First-principles data

* rock-salt NbC: AM05 volume 11 Å³ per atom [observed: volume = 11.16 Å³/atom (diffraction)]
* rutile TiO$_2$: DFT-PBE volume 11 Å³ per atom [observed: volume = 10.39 Å³/atom (diffraction)]
* Zr2Ag (Cmcm): DFT-PBE volume 21 Å³ per atom [observed: Zr2Ag (I4/mmm): volume = 21.08 Å³/atom (diffraction)]
* HfNb$_3$O$_8$ (No. 12): DFT-PBEsol calculated band gap 0.0 eV